Calculated properties

Q: What does DFT-PBE give for Ag1 Ni2 Sn1 (Fm-3m)?
A: The lattice constant a is 6.192 Å.

Q: What does DFT-PBEsol give for Fe1 Ni4 Pd2 (C2/m)?
A: The lattice constant a is 8.503 Å, the lattice constant b is 2.592 Å, the lattice constant c is 7.547 Å, the density is 10.08 g/cm³, the mean distance to the nearest neighbour is 2.479 Å and the β of the conventional cell is 94.31 °.

Q: What does DFT-PBE give for Bi1 Mg1 Sb1 Y1 (P4/nmm)?
A: The lattice constant a is 4.479 Å and the lattice constant c is 10.83 Å.

Q: What does DFT-r2SCAN give for titanium diantimonide (I4/mcm)?
A: The lattice constant a is 6.702 Å, the lattice constant c is 5.799 Å, the density is 7.432 g/cm³, the mean distance to the nearest neighbour is 2.885 Å and the shortest distance between two atoms is 2.878 Å.
In experiments on it, a = 6.649, c = 5.798 Å (tetragonal CuAl2-type, 298 K, single crystal X-ray diffraction).

Task: estimate the DFT-PBE result for a (110) slab of indium phosphide (about 8 Å thick).
Answer: lattice constant a 4.214 Å, lattice constant b 5.959 Å, mean distance to the nearest neighbour 2.554 Å and height between the outermost atoms 6.804 Å

Q: What does DFT-PBE give for rubidium incorporated on the barium sublattice (RbBa) in rhombohedral barium titanate (under -1.6% of biaxial strain in the (0001) plane, 1 in 7)?
A: The lattice constant a is 5.647 Å, the lattice constant c is 7.126 Å, the mean distance from the doped site to its 12 nearest neighbours is 2.888 Å and the change in volume per atom is -0.082 %.

Q: What does PBE+D3(BJ) give for N1 Te2 Ti1 Zr1 (R3m)?
A: The lattice constant a is 3.365 Å, the lattice constant c is 29.53 Å, the density is 7.023 g/cm³, the mean distance to the nearest neighbour is 2.475 Å and the mean spacing of the layers is 9.842 Å.

Task: estimate the DFT-PBE result for aluminum monoxycarbide (Ima2).
Answer: lattice constant a 6.378 Å, lattice constant b 6.313 Å, lattice constant c 9.220 Å, density 2.933 g/cm³, mean distance to the nearest neighbour 1.918 Å and shortest distance between two atoms 1.895 Å
Experiment gives Al2CO (wurtzite, P63mc) a density of 3.09 g/cm³ (X-ray density).

Task: estimate the DFT-r2SCAN result for Al1 As3 Ga1 In1 (Imm2).
Answer: lattice constant a 4.106 Å, lattice constant b 4.112 Å and lattice constant c 17.48 Å

Task: estimate the DFT-PBEsol result for fluorine incorporated on the oxygen sublattice (FO) in bismuth oxyselenide (I4/mmm) (1 in 10).
Answer: lattice constant a 3.893 Å, lattice constant c 12.14 Å, mean distance from the doped site to its 4 nearest neighbours 2.469 Å and change in volume per atom 0.861 %

Task: estimate the DFT-PBEsol result for wurtzite BAs (P63mc).
Answer: lattice constant a 3.361 Å and lattice constant c 5.565 Å

Task: estimate the r²SCAN+D3(BJ) result for ordered SnS<sub>0.5</sub>Se<sub>1.5</sub> (Pc).
Answer: lattice constant a 6.168 Å, lattice constant b 7.572 Å, lattice constant c 6.551 Å, density 5.496 g/cm³, mean distance to the nearest neighbour 2.643 Å and β of the conventional cell 90.06 °

Q: What does DFT-PBE give for ordered Hf<sub>0.6</sub>Zr<sub>0.4</sub>N (C2/m)?
A: The lattice constant a is 5.587 Å, the lattice constant b is 3.231 Å and the lattice constant c is 13.32 Å.

Q: What does DFT-PBEsol give for sodium bismuth sulfide (R-3m)?
A: The lattice constant a is 4.013 Å, the lattice constant c is 20.16 Å, the density is 5.245 g/cm³, the mean distance to the nearest neighbour is 2.841 Å and the shortest distance between two atoms is 2.819 Å.

Q: What does DFT-PBEsol give for chlorine incorporated on the oxygen sublattice (ClO) (site 3 of 5) in titanium dioxide (C2) (1 in 16)?
A: The lattice constant a is 8.544 Å, the lattice constant b is 13.43 Å, the lattice constant c is 5.549 Å, the mean distance from the doped site to its 2 nearest neighbours is 2.361 Å and the change in volume per atom is -1.998 %.

Q: What does DFT-PBE give for arsenic incorporated on the sulfur sublattice (AsS) in Cd1 S1 Se1 Zn1 (Pmm2) (1 in 8)?
A: The lattice constant a is 4.085 Å, the lattice constant b is 4.128 Å, the lattice constant c is 5.896 Å, the mean distance from the doped site to its 4 nearest neighbours is 2.519 Å and the change in volume per atom is 0.777 %.

Task: estimate the DFT-r2SCAN result for HfZr4TiN6 (Cm).
Answer: lattice constant a 12.13 Å, lattice constant b 3.144 Å, lattice constant c 7.681 Å and β of the conventional cell 108.3 °

Q: What does DFT-PBEsol give for selenium incorporated on the phosphorus sublattice (SeP) (site 2 of 3) in Al3 As1 P2 (C222) (12.5% Se)?
A: The lattice constant a is 5.546 Å, the lattice constant b is 16.53 Å, the lattice constant c is 5.603 Å, the mean distance from the doped site to its 4 nearest neighbours is 2.528 Å and the change in volume per atom is 0.491 %.

Q: What does DFT-PBEsol give for B2 Ga1 In1 N4 (I-4)?
A: The lattice constant a is 4.309 Å, the lattice constant c is 7.684 Å, the density is 6.102 g/cm³, the mean distance to the nearest neighbour is 1.713 Å and the mean distance from In to its 4 nearest neighbours is 2.097 Å.

Task: estimate the DFT-PBEsol result for ordered RuP<sub>0.5</sub>As<sub>0.5</sub> (Pmn2<sub>1</sub>).
Answer: lattice constant a 3.200 Å, lattice constant b 5.617 Å, lattice constant c 6.241 Å, density 9.121 g/cm³, mean distance to the nearest neighbour 2.405 Å and shortest distance between two atoms 2.377 Å

Q: What does DFT-r2SCAN give for PbSn4Se5 (I4/mmm)?
A: The lattice constant a is 4.278 Å and the lattice constant c is 30.26 Å.

Q: What does DFT-PBE give for Si substituting for N (site 2 of 6) in InAlN2 (Cm) (1 in 18)?
A: The lattice constant a is 11.30 Å, the lattice constant b is 3.384 Å, the lattice constant c is 9.556 Å, the mean distance from the doped site to its 4 nearest neighbours is 2.363 Å and the change in volume per atom is 4.679 %.

Q: What does DFT-PBE give for Zr2AlN (P63/mmc)?
A: The lattice constant a is 3.253 Å and the lattice constant c is 14.40 Å.

Q: What does DFT-PBEsol give for S1 Te2 Zn3 (P3m1)?
A: The lattice constant a is 4.135 Å, the lattice constant c is 10.11 Å, the density is 5.360 g/cm³, the mean distance to the nearest neighbour is 2.472 Å and the shortest distance between two atoms is 2.316 Å.